First-principles data

monoclinic GePSe3 [P21/c] / vdW-DF2 / hole conductivity effective mass (directional harmonic mean) 1.026 m_0
zinc telluride (ZnTe), -1% isotropic strain within the (001) plane / GGA-PBE / strain energy Es 1.243 meV/atom / avg. in-plane stress (+ = tension) -0.618 GPa
tetragonal strontium titanate [I4/mcm] / revTPSS / total energy with respect to the P63/mmc structure -48.03 meV/atom
rhombohedral In4NP3 [R3m], under uniaxial strain of -3% in the [1-100] direction, other dimensions fixed / GFN1-xTB (tight binding) / strain energy Es 7.306 meV/atom / uniaxial normal stress (compression negative) -3.193 GPa
tetragonal HfTiSi2O8 [I-4m2] / MACE-MPA-0 (machine-learned potential) / volume 10.5 A^3/atom
rhombohedral BaAl2ZrO6 [R32] / r²SCAN / calculated direct band gap 3.558 eV
Ba2TiSnO6 [Pmm2], -0.5% biaxial strain in the (010) plane / rigid-ion Morse (force field) (remark: doubtful) / strain energy Es 0.544 meV/atom / avg. in-plane stress (+ = tension) -1.303 GPa
tetragonal silica (SiO2) [I4/mmm], under uniaxial strain of -1% in the [100] direction / GGA-PBEsol / volume 17.6 A^3/atom [lab value: unstrained SiO2 (P3221): volume 12.56 Å³/atom (diffraction)]
Mg6S3Te2Se [P31m] / GGA-PBEsol (remark: doubtful) / hole conductivity effective mass (directional harmonic mean) 0.525 m_0
trigonal Na2PO8Cl [P3], under uniaxial strain of -3% in the [0001] direction / GGA-PBEsol / lattice parameter along the a axis 6.017 Å / c lattice constant 9.986 Å / density ρ 1.275 g/cm3 / mean nearest-neighbour (NN) spacing 1.614 Å / minimum distance from Cl to its nearest neighbors 1.454 Å / maximum first-shell Cl–neighbour separation r_max 1.454 Å
ScAlN2 [C2/m] / HSEsol / calculated direct band gap 2.811 eV
tetragonal CuZrWO6 [P42nm] / PBE+U / maximum spin magnetic moment on a single atom 0.777 Bohr magnetons
tetragonal LiSr4Mg [I422], -1.5% isotropic strain within the (100) plane / GGA-PBEsol / volume 42.1 A^3/atom
ZrTi3Si2Ge2 [Pm], -1.5% biaxial strain in the (001) plane / GGA-PBE / electronic DOS in a window of about ±0.2 eV centered on the Fermi energy 0.395 states/eV per atom
SnPtS2Se2, sheet, +2% uniaxial strain in its plane, at right angles to a shortest lattice vector, other dimensions held / GGA-PBEsol / hole conductivity effective mass (directional harmonic mean) 0.398 m_0 / strain energy Es 3.413 meV/atom / uniaxial stress as force per unit width (positive for tension) 1.494 N/m
B2 CoGa, +3% (110) biaxial strain, out-of-plane dimension fixed / GGA-PBE / electronic DOS in a window of about ±0.2 eV centered on the Fermi energy 0.681 states/eV per atom / avg. Fermi velocity vF 2.552 10⁵ m/s / strain energy Es 24.19 meV/atom / avg. in-plane stress (+ = tension) 10.28 GPa